revPBE predicts that K2PdSe10 (space group Pbam) (remark: it relaxed far from the starting structure) has an a-axis length of 10.032 Å, a cell parameter along the b axis of 18.420 Å and a unit-cell edge length c of 11.644 Å. BEEF-vdW gives CaBi2 (space group Cmcm) an a-axis length of 4.845 Å, a cell parameter along the b axis of 17.473 Å and a unit-cell edge length c of 4.627 Å. When it is measured, a = 4.696, b = 17.081, c = 4.611 Å (orthorhombic ZrSi2 type, 300 K, powder XRD, on the paper's own axes). rev-vdW-DF2 predicts that Bi4Ge3O12 (space group I-43d) has an aggregate shear modulus of 42.6 GPa, an orientation-averaged Young's modulus of 102 GPa, a ν (polycrystalline) of 0.199, an elastic constant C11 of 118 GPa, an elastic constant C12 of 26.1 GPa and an elastic constant C13 of 26.1 GPa. Experimentally, Bi4Ge3O12 (I-43d) has a C11 of 115.8 GPa (single crystal, 298 K) and a C12 of 27 GPa (single crystal, 298 K). BLYP predicts that perovskite BaZrS3 has a high-frequency dielectric constant ε∞ of 8.97. PBE gives Ca2N (space group R-3m) an a-axis length of 3.604 Å and a unit-cell edge length c of 19.256 Å. Measurements on it find a = 3.624, c = 19.1 Å (powder diffraction). revTPSS gives β-CdTeO3 a mean atomic volume of 14.9 Å³ per atom. In the lab, it shows a volume of 14.95 Å³/atom (293 K, diffraction). optB86b-vdW gives CeNi2Al3 (space group P6/mmm) an E_f of -0.59 eV/atom. HSE06 predicts that BaFeF4 (space group Cmc2_1) (on the r2SCAN+rVV10 structure) (remark: on the structure from r²SCAN+rVV10) has a high-frequency dielectric constant ε∞ of 2.40.